DFT results

triclinic S4SnTe (P-1, no. 2), under biaxial strain of -1% in the (100) plane; r2SCAN+D3(BJ); hole mass (harmonic mean over directions): 0.919 m_e; energy relative to the unstrained cell: 1.156 meV/atom; mean in-plane stress, positive in tension: -0.715 GPa
triclinic C9H8BrNO2 (P-1, no. 2), at a pressure of 8 GPa; HSE06+D3; longest distance from H to its first shell of neighbours: 1.084 Å; change in volume: -24.58 %
orthorhombic B2MoNb (Amm2, no. 38); GGA-PBEsol; density of states within about 0.2 eV of the Fermi level: 0.385 states/eV per atom; mean Fermi velocity: 5.568 10⁵ m/s
cubic Se2W (Pa-3, no. 205), at a pressure of 8 GPa; OFR2 (remark: doubtful: it includes the strain energy of another functional's geometry); enthalpy relative to the P-6m2 structure: 543.4 meV/atom
cubic AsCs3F6 (Fm-3m, no. 225); r²SCAN; computed band gap: 4.65 eV
Ti2Ni4CdGa (P4/mmm); PET-OMat-S (machine-learned potential); bulk modulus: 142 GPa
tetragonal BiLuY (P4/nmm, no. 129); PET-OMAD-S (machine-learned potential); lowest optical phonon at the zone centre (negative if imaginary): 49.11 cm⁻¹
monoclinic CuO8V3 (C2/m, no. 12), under biaxial strain of +1% in the (010) plane; WC; density of states within about 0.4 eV of the Fermi level: 0.382 states/eV per atom; largest spin moment on one atom: 0.462 μB
Ba4Pd4Li3CdZn4 (R3m); PET-OMat-S (machine-learned potential); shear modulus (Hill average): 12.08 GPa; Young's modulus (Hill average): 32.46 GPa; elastic constant C11: 65.73 GPa; elastic constant C12: 37.21 GPa; elastic constant C13: 19.75 GPa; elastic constant C33: 42.13 GPa
rhombohedral MoN3TaW (R3, no. 146), uniaxial strain ε = -0.75% along [0001]; GGA-PBEsol; computed band gap: 0.00 eV
hexagonal C3GaTi4 (P63/mmc, no. 194), under biaxial strain of -1% in the (0001) plane; r²SCAN; lattice constant a: 3.053 Å; lattice constant c: 23.31 Å; density: 5.248 g/cm³; mean distance to the nearest neighbour: 2.185 Å; shortest distance from Ga to its first shell of neighbours: 2.818 Å; longest distance from Ga to its first shell of neighbours: 3.053 Å; vs measured: unstrained C3GaTi4 (P63/mmc): a = 3.069, c = 23.44 Å (single crystal, single-crystal X-ray diffraction)
orthorhombic Ir2Nb3Ti3 (Pmm2, no. 25); HISS; volume: 16.1 Å³/atom